Computed values

1. ThOS (space group P4/nmm): HSE06 theoretical least direct gap 2.02 eV [experiment: band gap 2.22 eV (single crystal, single-crystal optical absorption)]
2. BaTlGeH (space group P3m1): HSE06 theoretical least direct gap 0.23 eV
3. AlTl2Se2Br (space group I-4m2): HSE06+D3 theoretical least direct gap 2.25 eV, density 7.03 g/cm³, energy above competing phases 45 meV/atom
4. Ruddlesden-Popper SnBa2O4: HSE06 theoretical least direct gap 4.82 eV